Simulation summary

Sb2SeTe2 in R-3m, freestanding sheet, 1L by hybrid DFT (HSE06) (remark: doubtful) => conduction band minimum below the vacuum level 3.96 eV
Sn3PbSeS3 in P4/mmm by DFT (LDA) => max. Γ phonon freq. (computed cell) 139.3 cm-1
cobalt monoselenide in P63/mmc by DFT-PBEsol => volume per atom 13.9 Å³/atom [observed: volume = 15.12 Å³/atom (diffraction)]
ordered Mg0.5Zn0.5O in P4/mmm by rigid-ion Morse (force field) => max. Γ phonon freq. (computed cell) 661.4 cm-1, mixing energy relative to MgO and ZnO in the Fm-3m structure 3.407 meV atom⁻¹
TiSn2Se6, freestanding sheet by RPBE => calculated energy gap between occupied and unoccupied states 0.000 eV
Hf2ZrCN2 in I4/mmm, Mo_Zr, sublattice concentration 1/5 by r2SCAN+SOC => DOS near E_F (about ±0.4 eV) 0.241 states/eV per atom
ordered Sn0.5Si0.5O2 in P-421m, V_O^{0} (4-fold site), pure-element reservoirs, 24-atom supercell by DFT-PBEsol => formation enthalpy 4.02 eV
PtNiSi2 in P4mm, (110) face, 4.6 Å thick layer by DFT-PBEsol => surface energy per unit area 0.98 J m-2